DFT results

When triclinic Ag2HgSnS2Se2 [P1, #1] (ordered, space group P1, 67% unlike pairs) is calculated with MACE-MPA-0 (machine-learned potential), the volume per atom is 27.4 Å3/atom.
When Sr2Si3 [Cmcm] (+2.4% biaxial strain in the (001) plane) is calculated with r2SCAN, the volume per atom is 25.5 Å3/atom.
We ran HSE12+SOC on Ti2MnRh2PdGa2 [P-4m2] and found that its volume per atom is 13.7 Å3/atom.
When VMoBr6 [R-3] is calculated with PBEsol, the volume per atom is 24.9 Å3/atom.
When tetragonal Cd5Cu3 [I4mm, #107] is calculated with PET-MAD-S 1.6 (machine-learned potential), the volume per atom is 17.1 Å3/atom.
When tetragonal TaNbCo3Al3 [P4mm, #99] is calculated with PBEsol, the volume per atom is 13.6 Å3/atom.
When orthorhombic CClF3 [Cmc2_1, #36] (under 4.5 GPa pressure) is calculated with MACE-MPA-0+D3(BJ) (machine-learned potential), the volume per atom is 13.1 Å3/atom.
We ran LAK on orthorhombic CsSr2BiO5 [Immm, #71] and found that its volume per atom is 18.2 Å3/atom.
When NbPt2S4Se2 [C2/m] is calculated with rev-vdW-DF2, the volume per atom is 20.2 Å3/atom.
We ran PBEsol on orthorhombic ordered Sc0.6In0.4N [Immm, #71] (under biaxial strain of +1.5% in the (100) plane) and found that its volume per atom is 12.0 Å3/atom.
When orthorhombic Mn2N [Pnnm, #58] (under biaxial strain of -1% in the (001) plane) is calculated with PET-OMat-S (machine-learned potential), the volume per atom is 9.6 Å3/atom.
We ran HISS on tetragonal Ir2Pt2Ni3Al7 [P4/mmm, #123] and found that its volume per atom is 12.8 Å3/atom.
We ran SevenNet-l3i5 (machine-learned potential) on Hf3NbO8 [P-4m2] and found that its volume per atom is 11.3 Å3/atom.
We ran vdW-DF-C09 on cubic CoIr3 [Pm-3m, #221] (under biaxial strain of +1.2% in the (001) plane) and found that its volume per atom is 13.4 Å3/atom.
When tetragonal Sr2Zn4Ga3Sn [P-4m2, #115] is calculated with PBEsol, the volume per atom is 20.7 Å3/atom.
We ran LDA on RuO4 [C2/c] and found that its volume per atom is 12.7 Å3/atom.
When Au3Cu3Sn2 [Pmmm] is calculated with PET-OMat-S (machine-learned potential), the volume per atom is 17.1 Å3/atom.
When monoclinic CaGe4O9 [C2, #5] (under biaxial strain of -0.5% in the (010) plane) is calculated with rigid-ion Morse (force field), the volume per atom is 12.7 Å3/atom.
When monoclinic HfZrTaTe6 [Cm, #8] is calculated with rVV10, the volume per atom is 30.1 Å3/atom.
When orthorhombic AgCuCoSn [Pmmm, #47] is calculated with optB88-vdW, the volume per atom is 15.5 Å3/atom.
When NaCaClBr2 [Cmcm] is calculated with PBEsol, the volume per atom is 27.1 Å3/atom.
We ran PBEsol on rhombohedral In4Ge3 [R-3m, #166] and found that its volume per atom is 23.8 Å3/atom.
When Sn3Ge7C2 [Cm] is calculated with PBEsol, the volume per atom is 20.6 Å3/atom.
When Mn2SiGe [P21] (-0.8% biaxial strain in the (001) plane) is calculated with PBEsol, the volume per atom is 11.7 Å3/atom.
We ran AM05 on cubic LaC2 [Fm-3m, #225] and found that its volume per atom is 17.1 Å3/atom. As measured, LaC2 (I4/mmm) has a volume of 16.95 Å³/atom (diffraction).
We ran PET-OMAD-S+D3(BJ) (machine-learned potential) on tetragonal NaMgSb [P4/nmm, #129] (+2% uniaxial strain parallel to [110]) and found that its volume per atom is 25.5 Å3/atom. In experiments on unstrained NaMgSb (P4/nmm), the volume is 27.57 Å³/atom (diffraction).
When monoclinic Ba2SiO4 [P2_1/m, #11] (under biaxial strain of -3.6% in the (100) plane) is calculated with LAK, the volume per atom is 17.6 Å3/atom. In experiments on unstrained Ba2SiO4 (Pnma), the volume is 15.84 Å³/atom (diffraction).
We ran r2SCAN on orthorhombic Nb3SnC [Cmcm, #63] (under biaxial strain of +2% in the (100) plane) and found that its volume per atom is 16.5 Å3/atom.
When triclinic C48H20Cl4 [P-1, #2] is calculated with rVV10, the volume per atom is 10.3 Å3/atom. In the lab, C48H20Cl4 (P-1) shows a volume of 10.75 Å³/atom (200 K, diffraction).
When Ba2ScSe4 [I4/mmm] is calculated with r2SCAN, the volume per atom is 31.3 Å3/atom.
When orthorhombic NbMoAuAl5 [Pmm2, #25] is calculated with r²SCAN+SOC, the volume per atom is 15.6 Å3/atom.
We ran r²SCAN+rVV10 on 2H-WTe2 [P63/mmc] (at 1 GPa) and found that its volume per atom is 25.2 Å3/atom.